Simulation summary

* trigonal Mo₂TiS₆ (P-31m): r²SCAN+rVV10 density of states within about 0.2 eV of the Fermi energy 0.472 states/eV per atom
* monoclinic Ge₅Se₇ (C2/m), +1% uniaxial strain along [100]: PBEsol (remark: doubtful) density of states within about 0.4 eV of the Fermi energy 0.357 states/eV per atom
* tetragonal YTi₂N₃ (I4/mmm), +2% biaxial strain in the (001) plane: r2SCAN volume per atom 11.6 Å³/atom
* monoclinic ScAsS₂ (C2/c): PBEsol calculated VBM–CBM gap 0.00 eV
* hexagonal Kr (P6₃/mmc): LDA (VWN) (remark: doubtful) hole effective mass mh* harmonically averaged over directions 2.892 m0
* orthorhombic HgO, -1.5% uniaxial strain along [100]: PBEsol+D3(BJ) (remark: doubtful: it relaxed to a cell whose proportions differ from the given one's by over 8%) calculated VBM–CBM gap 0.22 eV [measured: unstrained HgO (Pnma): band gap 2.2 eV (at an unstated temperature)]
* cubic TaW₂Pt (Fm-3m): PET-OMat-S (machine-learned potential) (remark: without LO-TO splitting) maximum zone-center phonon frequency (no LO-TO splitting) 171 cm-1
* monoclinic Mn₂Au₅ (C2/m), no spin: r2SCAN (remark: doubtful: two programs disagree under PBEsol) real part of the complex refractive index at 589 nm 3.010, real part of the complex refractive index at 193 nm 1.311
* rhombohedral FeCoNi₃ (R3m): PET-OMat-S (machine-learned potential) volume per atom 10.9 Å³/atom
* monoclinic Au₈AgSi₂ (C2/m): r2SCAN (remark: doubtful: it includes the strain energy of another functional's geometry) formation energy from the elements 0.08 eV per atom
* rhombohedral LaYScAlO₆ (R3): MACE-MPA-0+D3(BJ) (machine-learned potential) elastic stiffness constant C44 78.75 GPa, VRH Poisson's ratio 0.275, aggregate compressional wave velocity VP 7.172 km/s, aggregate shear-wave velocity VS 3.998 km/s, Debye temperature (elastic) 582.8 K
* LiO3 (Imm2), +2.4% shear strain between [010] and [100]: vdW-DF-cx density of states within about 0.2 eV of the Fermi energy 0.200 states/eV per atom, mean Fermi speed 3.369 10⁵ m/s, E_strain 0.525 meV atom⁻¹, τ_shear 0.735 GPa